Computed values

crystal  symmetry  system  functional  remark  result  expt.
Hf2Zr2AuCu  C2/m  -4.5% biaxial strain in the (010) plane  PBEsol  -  maximum first-shell bond length around zirconium 3.375 Å; lattice strain Δd/d0 of the (010) planes 5.208 %  -
ScPbPBr2  P-6m2, hexagonal  under 3 GPa pressure  r2SCAN+rVV10  -  minimum optical phonon frequency ω_min at the Γ point (imaginary modes negative) -132.0 cm-1  -
GeS  Pnma  on the lattice of GeSe  HSE06  -  calculated smallest direct gap 2.239 eV  GeS (layered orthorhombic, Pnma): smallest direct gap = 1.66 eV (nanostructure, 300 K, photoluminescence)
L12 Pt3Sn  Pm-3m  -  MS2  -  volume per atom 15.9 Å³ per atom  volume = 16.00 Å³/atom (diffraction)
BiMnS3  C2/m, monoclinic  biaxially strained by +0.75% in the (010) plane  rev-vdW-DF2  -  volume per atom 21.8 Å³ per atom  -
GaAlN2  C2/m  on the lattice of ScAlN2  r2SCAN  without LO-TO splitting  highest phonon wavenumber at q = 0 (without LO–TO splitting) 643 cm-1  -
cristobalite-type BPO4  I-4, tetragonal  under uniaxial strain of -1.5% in the [110] direction  HSE06  -  calculated smallest direct gap 9.438 eV  -
rock-salt CdO  -  -  LDA  doubtful: it includes the strain energy of another functional's geometry  energy relative to zinc blende -87.42 meV per atom  -
Si2CGe  P-4m2, tetragonal  biaxially strained by -1% in the (001) plane  r2SCAN  -  electronic DOS in a window of about ±0.2 eV centered on the Fermi energy 0.145 states/eV per atom; strain energy 2.170 meV per atom; average of the two in-plane principal stresses (tension taken as positive) -1.940 GPa  -
PtCoGeSi  Pm  +3% biaxial strain in the (100) plane  PBEsol  -  volume per atom 14.2 Å³ per atom  -
Y6ScAlN8  C2/m, monoclinic  -  RPBE  doubtful: it includes the strain energy of another functional's geometry  ΔHf -1.60 eV/atom  -
ZnMnAs  P4/nmm  -  PBEsol  -  ρ 6.593 g cm⁻³; average nearest-neighbor distance ⟨dNN⟩ 2.503 Å; a-axis length 4.289 Å; lattice constant c 5.346 Å; average Zn-site bond length (10 nearest neighbors) 2.793 Å  -
HfZrS4  P-3m1, trigonal  -  PET-OMat-S+D3(BJ) (machine-learned potential)  -  volume per atom 21.7 Å³ per atom  -
Zn5S3Se2  R3m  +3% biaxial strain in the (10-10) plane  LDA  -  lattice constant c 48.42 Å; ρ 4.694 g cm⁻³; average nearest-neighbor distance ⟨dNN⟩ 2.351 Å; shortest bond length from Se to its first coordination sphere 2.396 Å; maximum first-shell bond length around selenium 2.462 Å; lattice strain Δd/d0 of the (10-10) planes -2.425 %  -
MnFe2Al  R-3m  -2% biaxial strain in the (11-20) plane  LDA  -  max. atomic spin moment ms 1.889 μ_B; strain energy 14.72 meV per atom; average of the two in-plane principal stresses (tension taken as positive) -11.47 GPa  -
In2Ga4AlAs7  Imm2, orthorhombic  -  PET-OMat-S+D3(BJ) (machine-learned potential)  without LO-TO splitting  highest phonon wavenumber at q = 0 (without LO–TO splitting) 368 cm-1  -